CaZrN₂ (space group R-3m), pressure: 4.5 GPa by HLE16 => calculated band gap 0.9 eV
Ba3Cd2Sb4 (space group C2/m) by HSE06 => calculated band gap 0.0 eV
RbTaF₃ (space group Pm-3m), -0.75% (001) biaxial strain by HSE06 => calculated band gap 0.0 eV
β-magnesium silicide, uniaxial [001] strain of -1.2% by HSE06 => calculated band gap 0.5 eV [experiment: unstrained Mg2Si (antifluorite, Fm-3m): band gap 0.77 eV (0 K, indirect)]
Cd₂Hg₄TeS₃Se₂ (space group P1) by HSE06 => calculated band gap 0.6 eV
2H-YCuO₂ (space group P6₃/mmc), under biaxial strain of +1% in the (0001) plane, other dimensions fixed by AM05 => calculated band gap 2.7 eV [experiment: unstrained YCuO2 (phase not stated): optical gap 3.5 eV]
Zn3PI3 (space group Pm), -2.4% uniaxial strain along [100] by PBEsol => calculated band gap 2.0 eV
Rh₂In₂Sn (space group P-3m1), -1.5% (0001) biaxial strain by mBEEF => calculated band gap 0.0 eV
Sc2Te3 (space group R-3) by HSE06 => calculated band gap 1.0 eV
Sr2LaAl9 (space group R-3m) by HSE06 => calculated band gap 0.0 eV
ScYO₂ (space group R-3m), in the LaYO₂ lattice by HSE06 => calculated band gap 0.0 eV
Ti4AuAsC2 (space group P-6m2) by r2SCAN => calculated band gap 0.0 eV
La₃FeSb (space group P4mm) by OFR2 => calculated band gap 0.0 eV
YScZnAg (space group F-43m) by r2SCAN => calculated band gap 0.0 eV
Sn7Ge4Si (space group P3m1), +1.6% biaxial strain in the (0001) plane by PBEsol => calculated band gap 0.0 eV
KIBr2 (space group P63/mmc) by LDA => calculated band gap 1.5 eV
Ca₂AlIn₃O₈ (space group Pm) by DD-r2SCANH => calculated band gap 5.2 eV
PtFe₂ (space group Fm-3m) by SCAN => calculated band gap 0.0 eV
La₂TaNb₃Au₄ (space group C222), in the La₂TaNb₃Ir₄ lattice by HSEsol+SOC => calculated band gap 0.0 eV
epsilon-indium monoselenide, +2.4% (0001) biaxial strain by r2SCANh => calculated band gap 0.8 eV [experiment: unstrained InSe (P-6m2): band gap 1.31 eV (4 K, near-band-edge photoluminescence peak)]
Cs₂RbTlCl₄ (space group I4/mmm) by LDA => calculated band gap 3.6 eV
RbNaLi₂Se₂ (space group P4mm), in the RbNaLi₂S₂ lattice by HSE06 => calculated band gap 3.1 eV
AgCs₂AlF₆ (space group Fm-3m), in the AgTl₂AlF₆ lattice by PBEsol => calculated band gap 3.4 eV
Sc₂MnRu₂Sn (space group P-3m1) by LDA => calculated band gap 0.0 eV